Calculated properties

With DFT-PBEsol, we obtain for In4AlN2As3 (R3m) a volume of 21.5 Å³/atom.

Calculations on RuB (P-6m2) (-2% biaxial strain in the (10-10) plane) with DFT-HSE06 yield a volume of 9.6 Å³/atom.

Calculations on HfRuNiAl (F-43m, #216) with mBEEF yield a volume of 14.2 Å³/atom.

With DFT-r2SCAN, we obtain for K2NiF4-type Ba2PbO4 a volume of 17.8 Å³/atom. As measured, it has a volume of 17.44 Å³/atom (diffraction).